crystal; symmetry; case; functional; remark; result; observed
orthorhombic C₂H₆Br₅SeTa; Cmc2₁; at 4 GPa; r2SCAN+D3(BJ); -; lowest q = 0 optical phonon frequency ν_opt (minus sign if imaginary) -41.54 1/cm; -
monoclinic MnFe₅CoGe; P2/m; P2/m order with 32% unlike pairs; hybrid DFT (HSE06); doubtful: it includes the strain energy of another functional's geometry; energy relative to the ordered Pm structure -51.52 meV atom⁻¹; -
rhombohedral MgFeC₂O₆; R3̄; -; LAK; -; largest on-site spin moment 3.696 μB; -
bunsenite (NiO); -; -; DFT (r2SCAN); not the ground state; atomic volume 9.2 Å³/atom; volume 9.08 Å³/atom (diffraction)
NbFe4Rh; F-43m; spins parallel; WC; -; atomic volume 12.3 Å³/atom; -
trigonal Ni₅Al₃; P3m1; spins ferromagnetic; DFT (LDA); -; calculated bandgap 0.00 eV; -
orthorhombic MgV₂O₅; Cmcm; -; DFT-PBEsol; -; total magnetic moment per atom 0.25 μB/atom; -
monoclinic Pb₃SnTe₄; C2/m; +1% biaxial strain in the (001) plane; DFT-PBEsol; doubtful; hole effective mass (harmonic mean over directions) 0.082 m0; -
tetragonal LuFeSi; P4/nmm; -; PET-OMat-S (machine-learned potential); -; lowest q = 0 optical phonon frequency ν_opt (minus sign if imaginary) 94.94 1/cm; -
α-O; C2/m; at 1.5 GPa; mBJ; -; largest on-site spin moment 0.887 μB; -
tetragonal Na₃AlF₆; I4/mmm; -; DFT (LDA); -; conduction-band effective mass 0.59 m0; -
rhombohedral ZrSi₄C₅; R3m; -; MACE-MPA-0 (machine-learned potential); -; "C11 318.9 GPa; C12 123.5 GPa; C13 103.9 GPa; C33 417.1 GPa; C44 -59.05 GPa"; -
hexagonal ZrHfCrC; P6̄m2; -; DFT-PBEsol; -; atomic volume 15.0 Å³/atom; -
rhombohedral Si₅CSn₄; R3m; at 1.5 GPa; hybrid DFT (HSE06); -; electronic DOS in a window of about ±0.2 eV centered on the Fermi energy 0.030 states/eV per atom; -
orthorhombic AlNbO₄; P2₁2₁2; -; SevenNet-l3i5 (machine-learned potential); -; "shear modulus (VRH average) 88.99 GPa; Hill-averaged Young's modulus 231.7 GPa; Poisson's ratio (Voigt–Reuss–Hill average) 0.302; aggregate compressional wave velocity VP 8.066 km/s; S-wave velocity of the polycrystalline material 4.296 km/s; Debye temperature from elastic constants 651.5 K"; -
hexagonal Sn₄C₂TeSe; P6̄m2; -; r2SCAN+rVV10; -; atomic volume 20.0 Å³/atom; -
trigonal In₅AlN₃As₃; P3m1; on the lattice of In5AlN3P3; DFT-PBEsol; -; electronic DOS in a window of about ±0.4 eV centered on the Fermi energy 0.100 states/eV per atom; -
Ba2AgLiTe2F2; P-4m2; -; DFT (r2SCAN); -; hole effective mass (harmonic mean over directions) 0.572 m0; -
triclinic C₆H₄ClNO₂; P1̄; at 1.5 GPa; r2SCAN+D3(BJ); -; conduction-band effective mass 1.26 m0; -
hexagonal SiSe₂; P6₃22; -; hybrid DFT (HSE06); -; "theoretical density 3.050 g/cm3; nearest-neighbor distance averaged over all atoms 2.270 Å; length of lattice vector a 6.297 Å; lattice parameter c 11.80 Å; ⟨dNN⟩ (Se site, 2-fold coordination) 2.279 Å"; SiSe2 (phase not stated): density 3.665 g/cm³
In2O; P-3m1; -; BLYP; doubtful: it relaxed to a cell whose proportions differ from the given one's by over 8%; enthalpy of formation -0.79 eV atom⁻¹; -
Ti3MoRu3Co; P4mm; +3% biaxial strain in the (100) plane; HSEsol; doubtful; atomic volume 14.4 Å³/atom; -
rhombohedral AuVF₆; R3̄; +3% uniaxial strain along [0001]; hybrid DFT (HSE06); -; "length of lattice vector a 5.405 Å; lattice parameter c 15.41 Å; theoretical density 4.623 g/cm3; nearest-neighbor distance averaged over all atoms 1.870 Å; shortest Au nearest-neighbour distance 2.485 Å; longest Au bond length in the first coordination shell 2.485 Å"; -
orthorhombic DyCoAl₂; Cmcm; -; PBEsol+DMFT; -; "maximum dynamically screened moment of a d shell in the paramagnetic state 0.092 μB; largest equal-time local magnetic moment of any d shell 1.357 μB; QP mass enhancement 1.140"; -